According to PBE, the (10-10) surface of wurtzite InAs [P63mc] (7.6 Å film) has an electron affinity χ of 4.1 eV. In the lab, InAs (F-43m) shows an electron affinity of 4.9 eV. At the rev-vdW-DF2 level, a sheet of GeBiSbTe4 [R3m] (1 layer) (remark: doubtful) shows an electron affinity χ of 5.0 eV. At the PBE level, the (11-20) face of lanthanum yttriate [No. 156] (3.8 Å film) shows an electron affinity χ of 1.4 eV. According to LDA, the (11-20) face of ilmenite magnesium metastannate (10.5 Å film) has an electron affinity χ of 5.7 eV. At the PBE level, the (001) surface of GeSi3 [Cmcm] (3.9 Å film, hydrogen-capped) shows an electron affinity χ of 3.0 eV. At the LDA level, a two-dimensional crystal of WSSe [No. 8] (3 layers) (remark: doubtful) shows an electron affinity χ of 3.7 eV. According to PBE, the (1 1 0) face of Sc3Y2N5 [No. 139] (4.7 Å film) has an electron affinity χ of 2.5 eV. According to PBEsol, the (1 1 0) face of chalcopyrite silver selenogallate (8.6 Å film) has an electron affinity χ of 4.2 eV. At the LDA level, a two-dimensional crystal of yttrium trichloride [No. 12] (2 layers) shows an electron affinity χ of 3.8 eV. According to LDA, the (1 0 0) face of polar orthorhombic zirconium(IV) oxide (5.2 Å film) has an electron affinity χ of 4.0 eV. In the lab, ZrO2 (phase not stated) shows an electron affinity of 2.5 eV. According to r2SCAN, a two-dimensional crystal of Hf2TiS6 [No. 12] (1 layer) has an electron affinity χ of 5.6 eV. At the PBEsol level, a two-dimensional crystal of CdGeBr6 shows an electron affinity χ of 5.4 eV.